At the MS2 level, Ca2CuO3 (dicalcium cuprate) in Immm shows a unit-cell parameter a of 3.251 Å, a lattice constant b of 3.782 Å and a c lattice constant of 12.127 Å. Experimentally, it has a = 3.259, b = 3.779, c = 12.239 Å (diffraction, on the paper's own axes).
At the RPBE level, α-cobaltous iodide (remark: it relaxed far from the starting structure) shows a cell volume per atom of 41.5 Å3/atom.
According to DFT-r2SCAN, alpha-bismuth sesquioxide has a formation enthalpy of -1.27 eV/atom. As measured, Bi2O3 (P21/c) has a formation enthalpy of -573.9 kJ/mol.
According to MS2, SbF3 (Swarts reagent) in Ama2 has a unit-cell parameter a of 7.135 Å, a lattice constant b of 7.457 Å and a c lattice constant of 4.924 Å. Experimentally, it has a = 7.26, b = 7.46, c = 4.95 Å (diffraction, on the paper's own axes).
According to DFT-HSE06, Pd2In3 in P-3m1 has a cell volume per atom of 20.1 Å3/atom.
At the HSEsol level, K3Nb2AsSe11 in Cc shows a formation enthalpy of -0.83 eV/atom.
According to r2SCAN+D3, Ba3V4O13 in C2/c has a unit-cell parameter a of 15.958 Å, a lattice constant b of 8.842 Å, a c lattice constant of 10.167 Å and a β of 112.48 degrees. Experiment gives it a = 16.107, b = 8.949, c = 10.171 Å (powder XRD, on the paper's own axes).
According to revTPSS, Ba2NiWO6 in Fm-3m has a sound velocity, longitudinal of 5.61 km s⁻¹, a S-wave velocity VS of 3.11 km s⁻¹ and a Debye temperature of 437 K.
According to revPBE, α-trimagnesium dibismuthide has an isotropic shear modulus of 13.4 GPa, an orientation-averaged Young's modulus of 35.7 GPa, an isotropic Poisson's ratio of 0.328, a C11 of 57.0 GPa, a C12 of 29.8 GPa and a C13 of 18.6 GPa. In experiments on it, the shear modulus is 13.4 GPa (resonant ultrasound spectroscopy) and the Young's modulus is 36 GPa (by resonant ultrasound spectroscopy).
According to r2SCANh, zircon-type YAsO4 in I41/amd has a formation enthalpy of -2.64 eV/atom.
At the HSE06+D3 level, AlB2-type titanium diboride shows a cell volume per atom of 8.1 Å3/atom. In experiments on it, the volume is 8.55 Å³/atom (diffraction).
According to r2SCAN+U with independent particles and HSE06's gap, at long wavelengths, Ba3Cr2O8 (barium chromate(V)) in R-3m (cell and ions relaxed in r2SCAN+U) has a refractive index n of 2.01 and a refractive index anisotropy (Δn) of 0.0424.
At the r2SCAN+rVV10, corrected for spin-orbit coupling level, tetragonal barium tungsten oxide shows a formation enthalpy of -2.89 eV/atom. In the lab, it shows a formation enthalpy of -407 kcal/mol (298 K).
At the r2SCAN+D4 level, CaTa4O11 in P6322 shows a unit-cell parameter a of 6.212 Å and a c lattice constant of 12.270 Å. When CaTa4O11 (P6322) is measured, a = 6.217, c = 12.271 Å (diffraction).
At the HSE06+D3 level, rhombohedral bismuth iron oxide shows a formation enthalpy of -1.47 eV/atom.
According to r2SCANh, EuAuSb in P63/mmc has a formation enthalpy of -1.03 eV/atom.
According to HSE06 with spin-orbit coupling, K2Ce(PO4)2 in I41/amd (at the r²SCAN equilibrium geometry) has a calculated band gap Eg of 3.03 eV. When K2Ce(PO4)2 (P21/c) is measured, the band gap is 2.46 eV (optical absorption).
At the r2SCAN+D3 level, cubic Laves phase NbCo2 shows a m_spin(Nb) of 0.28 μ_B and a m_spin(Co) of 1.58 μ_B.
At the optB86b-vdW level, Sr(NO3)2 (strontium dinitrate) in Pa-3 shows a unit-cell parameter a of 7.753 Å. As measured, it has a = 7.78 Å (293 K).
According to DFT-PBEsol, diamond cubic Si in Fd-3m has a calculated lowest direct bandgap of 2.52 eV. Measurements on it find a smallest direct gap of 3.4 eV (diamond, approximate).
According to PBE+D3, perovskite potassium trifluoronickelate has a bulk elastic modulus of 79 GPa. When KNiF3 (Pm-3m) is measured, the bulk modulus is 85.1 GPa (adiabatic).
According to PET-MAD, Reuss's bound at 300 K, on a structure that the potential relaxed and DFT didn't, Cd2SiO4 in Fddd has a bulk elastic modulus of 116 GPa. As measured, it has a bulk modulus of 119.5 GPa (thenardite structure, high-pressure structure refinement).
At the DFT-r2SCAN level, EuIr2Si2 in I4/mmm shows a sound velocity, longitudinal of 5.00 km s⁻¹.
According to DFT-HSE06, cubic nickelous oxide has a calculated lowest direct bandgap of 5.00 eV. Experimentally, NiO (R-3m) has a band gap of 4.0 eV (powder, O K-edge x-ray emission and absorption).
At the RPBE level, FeOCl (iron(III) oxychloride) in Pmmn (remark: it relaxed far from the starting structure) shows a cell volume per atom of 20.3 Å3/atom. When it is measured, the volume is 16.47 Å³/atom (diffraction).
According to r2SCAN+D3, xenotime thulium(III) phosphate has a maximum phonon frequency at Γ with the non-analytical term correction of 1201 cm⁻¹.
According to optB88-vdW, Hg3AsS4Cl in P63mc has a formation enthalpy of -0.28 eV/atom.
According to optB86b-vdW, Ru3Sn7 in Im-3m has a formation enthalpy of -0.20 eV/atom.
According to HSEsol, PtHg2 in P4/mmm has a formation enthalpy of -0.21 eV/atom. Experimentally, it has a formation enthalpy of -5.5 kcal/mol, or -0.0795 eV/atom.
At the DFT-r2SCAN level, tetragonal thallium indium telluride shows a formation enthalpy of -0.49 eV/atom.
At the r2SCAN+D3 level, CsYZnSe3 in Cmcm shows a cell volume per atom of 29.7 Å3/atom. Experimentally, it has a volume of 29.82 Å³/atom (153 K, diffraction).
At the HSEsol level, 2H-molybdenum(IV) selenide shows an isotropic shear modulus of 31.9 GPa, an orientation-averaged Young's modulus of 75.6 GPa, an isotropic Poisson's ratio of 0.186, a C11 of 200 GPa, a C12 of 45.6 GPa and a C13 of 5.8 GPa. When MoSe2 (P63/mmc) is measured, the C11 is 191 GPa (single crystal, micro-Brillouin light scattering) and the C12 is 49 GPa (single crystal, micro-Brillouin light scattering).